(001)-oriented rock salt lead selenide surface in Fm3̄m, d_slab = 12.4 Å by optB88-vdW -> computed energy gap 1.1 eV; vs experimental value: bulk PbSe (Fm-3m): band gap = 0.28 eV (300 K)
Sn₂TiZr in Pmn2₁ by r²SCAN -> computed energy gap 0.0 eV
GaIn₂S₃, 2D slab by PBE+D3 -> computed energy gap 1.7 eV
(100)-oriented Zr₂CaBaO₆ surface in Imm2, d_slab = 5.8 Å by AM05 -> computed energy gap 4.0 eV
ZrGeSi in F222 by PW91 -> computed energy gap 0.0 eV
(001)-oriented TiHf₂C₃ surface in Immm, d_slab = 9.6 Å by GGA-PBEsol -> computed energy gap 0.0 eV
orthorhombic antimony selenide, 2D slab, layer count 2 by rev-vdW-DF2 -> computed energy gap 0.7 eV; vs experimental value: bulk Sb2Se3 (Pnma): band gap = 1.18 eV (298 K)
KAgSiO3 in C2/c, (001) surface, 7.5 Å film by GGA-PBE -> computed energy gap 2.4 eV
(112̄0)-oriented HgMnSeTe surface in P3m1, d_slab = 8.8 Å by HSE (remark: not the ground state) -> computed energy gap 1.3 eV
Bi₂S₂BrCl in Pmn2₁ by HSE -> computed energy gap 2.6 eV
PtHfS₄ in P2/m by HSE06@PBE -> computed energy gap 1.3 eV
GaAlSc₂O₆ in R3 by r²SCAN0 -> computed energy gap 7.3 eV
LiCsBrCl in P4/nmm by GGA-PBEsol -> computed energy gap 4.2 eV
Zr5CN4 in C2/m by GGA-PBEsol -> computed energy gap 0.0 eV
(112̄0)-oriented WZ aluminum arsenide surface, d_slab = 8.1 Å by HSE -> computed energy gap 2.4 eV; vs experimental value: bulk AlAs (F-43m): band gap = 2.16 eV (approximate)
SnHf₂SiO₈ in I4̄m2 by SCAN -> computed energy gap 3.8 eV
(001)-oriented NiKS₂ surface in C2/c, d_slab = 7.6 Å by GGA-PBE -> computed energy gap 0.0 eV
bcc vanadium by r²SCAN -> computed energy gap 0.0 eV; vs experimental value: band gap = 0 eV (a metal, no gap)
InScSiGeO₇ in P1 by HSE -> computed energy gap 5.2 eV
HfZr in R-3m, (10-10) surface, 6.3 Å film by GGA-PBE -> computed energy gap 0.0 eV
SnTiZrSiO₈ in I4̄m2 by HSEsol -> computed energy gap 4.0 eV
Ga₂BSb₃ in Cc by HSEsol -> computed energy gap 0.9 eV
ZnMg₄S₅ in C2/m by HSE06@PBE -> computed energy gap 2.9 eV
ScCu3In2O6 in C2/m, (010) surface, 4.9 Å film by r²SCAN+D3(BJ)-ATM -> computed energy gap 0.9 eV
β-NaS in P63/mmc, (11-20) surface, 6.8 Å film by HSE06@PBE -> computed energy gap 2.3 eV
Cr₂Ti₃Hf₃N₈ in Immm by r²SCAN -> computed energy gap 0.0 eV
(112̄0)-oriented PbTl surface in R3̄m, d_slab = 6.9 Å by AM05 -> computed energy gap 0.0 eV
Al₂SeS in R3m by HSE06@PBE -> computed energy gap 2.0 eV
AlGaN₂ in P4/mmm by HSE06@PBE -> computed energy gap 2.3 eV
ZrS2 in P21/c, (001) surface, 12.4 Å film by HSE06@PBE -> computed energy gap 2.0 eV; vs experimental value: bulk ZrS2 (1T, P-3m1): band gap = 1.68 eV
(0001)-oriented Bi₂Mg₂Ca surface in P3̄m1, d_slab = 7.6 Å by HSE06@PBE -> computed energy gap 1.3 eV
gallium antimonide-I by LDA (remark: doubtful: the gap is so narrow that the bands may be crossed or inverted) -> computed energy gap 0.1 eV; vs experimental value: band gap = 0.72 eV (zinc blende, 300 K, optical absorption)